| Crystal | Symmetry | Case | Functional | Remark | Result | lab value |
|---|---|---|---|---|---|---|
| Rb2LiVF6 | Fm-3m | Ni substituting for V, 1 in 4 | DFT (r2SCAN) | - | degree of spin polarisation around EF 99.64 % | - |
| Al6 Hf1 Mg1 N8 | C2/m | - | B1WC | - | calculated largest eigenvalue gap in the neighborhood of the Fermi level 2.420 eV; calculated occupied-unoccupied gap 2.420 eV | - |
| Fe1 In1 Pd6 | P4/mmm | substitutional ruthenium impurity at the iron site, 1 out of 4 | r2SCAN+rVV10 | doubtful: it includes the strain energy of another functional's geometry | substitution energy E_sub 1.0 eV | - |
| K1 Li1 Mg1 O2 | C2/m | - | MACE-MPA-0+D3(BJ) (machine-learned potential) | - | arithmetic mean of the Voigt and Reuss shear moduli 31.40 GPa; polycrystalline Young's modulus (Hill) 79.44 GPa; ν (Hill average) 0.265; polycrystalline longitudinal sound velocity 6.126 km s⁻¹; S-wave velocity of the polycrystalline material 3.464 km s⁻¹; θD from elastic constants 488.0 K | - |
| Fe1 Mn2 Ni8 Pd1 | Amm2 | - | DFT (r2SCAN) | - | average DOS within approximately ±0.4 eV of the Fermi level 0.529 states/eV per atom; degree of spin polarisation around EF -38.95 %; largest atomic spin magnetic moment 3.760 μB | - |
| Al1 Ga2 Sb3 | Cmc21 | (100) facet, 13.0 Å slab | DFT (r2SCAN) | - | calculated band-gap energy 1.2 eV | - |
| Ni3 Se4 Te2 | C2/m | - | hybrid DFT (HSE06) | doubtful: it includes the strain energy of another functional's geometry | formation energy -0.2 eV per atom | - |
| As2 Rh2 Sr1 | I4/mmm | substitutional tin impurity at the arsenic site, 1 out of 10 | hybrid DFT (HSE06) | - | average DOS within approximately ±0.4 eV of the Fermi level 0.400 states/eV per atom | - |
| Hf1 O6 Si1 Zn2 | R3 | - | Hartree-Fock | doubtful: it includes the strain energy of another functional's geometry | enthalpy of mixing ΔH_mix from the R3c end members ZnHfO3 and ZnSiO3 9.258 meV atom⁻¹ | - |
| rocksalt SnSe | Fm-3m | substitutional niobium impurity at the tin site, 6.25% Nb substitution | DFT (PBEsol) | doubtful: the moment doesn't fit the electron count, so bands are partly filled on this k-mesh | cell spin magnetic moment 1.631 μB; largest atomic spin magnetic moment 1.125 μB | - |
| Ba1 Cl4 Pd1 | Pbcn | (010) facet, 6.2 Å slab | hybrid DFT (HSE06) | - | surface energy per unit area 0.2 J m-2 | - |
| Sb2 Se1 Te2 | P-1 | - | r2SCAN+D3(BJ) | - | lattice parameter a 4.196 Å; lattice parameter b 11.09 Å; c lattice constant 11.31 Å | - |
| Ga1 In1 Sr1 Zn2 | I4mm | - | DFT (r2SCAN) | - | average DOS within approximately ±0.4 eV of the Fermi level 0.341 states/eV per atom | - |
| Fe2 Ga3 Mn1 | Cmmm | - | DFT (r2SCAN) | doubtful: two programs disagree under PBEsol | lattice parameter b 11.34 Å | - |
| Cd2 Mg1 Te4 Zn1 | P1 | substitutional indium impurity at the magnesium site, 1 out of 4 | hybrid DFT (HSE06) | - | calculated largest eigenvalue gap in the neighborhood of the Fermi level 1.518 eV; calculated occupied-unoccupied gap 0.000 eV | - |
| As2 Na1 Pb2 Rb1 | P3m1 | (11-20) facet, 6.4 Å slab | DFT (r2SCAN) | - | calculated smallest direct gap 0.481 eV | - |
| K2NaBP2 | C2/m | - | DFT (PBEsol) | - | lattice parameter a 12.43 Å; lattice parameter b 4.936 Å; c lattice constant 11.93 Å; calculated density 1.829 g/cm³; mean distance to the closest neighbouring atom 2.417 Å; cell angle beta (conventional cell) 120.4 deg | a = 12.561, b = 5.003, c = 12.092 Å (diffraction, on the paper's own axes) |
| I4 Se1 Tl2 | I4/mmm | neutral oxygen interstitial, 28-atom supercell, referenced to the pure elements | hybrid DFT (HSE06) | doubtful: it includes the strain energy of another functional's geometry | E_form -0.6 eV | - |
| Ba2 Na1 Ni3 O6 | Fmmm | neutral barium monovacancy (10-fold site), 24-atom host supercell | DFT (r2SCAN) | - | calculated largest eigenvalue gap in the neighborhood of the Fermi level 1.108 eV; calculated occupied-unoccupied gap 0.000 eV | - |
| Ag1 Al4 Cu1 | P3m1 | (11-20) facet, 7.1 Å slab | r2SCAN+rVV10 | doubtful | average DOS within approximately ±0.2 eV of the Fermi level 0.337 states/eV per atom | - |
| Al3 N2 O6 Sc3 | C2/m | neutral scandium monovacancy (6-fold site), 28-atom host supercell | hybrid DFT (HSE06) | - | average outward breathing displacement of the defect's nearest neighbours 0.092 Å; largest displacement of a host atom 0.151 Å | - |
| HfZrMoZn | P4mm | (110) surface, 11.9 Å film | r2SCAN+SOC | doubtful: it includes the strain energy of another functional's geometry | surface energy per unit area 2.0 J m-2 | - |
| Sb1 Sc2 Te1 | R-3m | neutral antimony monovacancy, 28-atom supercell, referenced to the pure elements | OFR2 | doubtful: it includes the strain energy of another functional's geometry | E_form 3.6 eV | - |
| CaMgGe | Pnma | (100) surface, 18.5 Å film | HSE03+SOC | - | electron affinity (EA) 1.9 eV | - |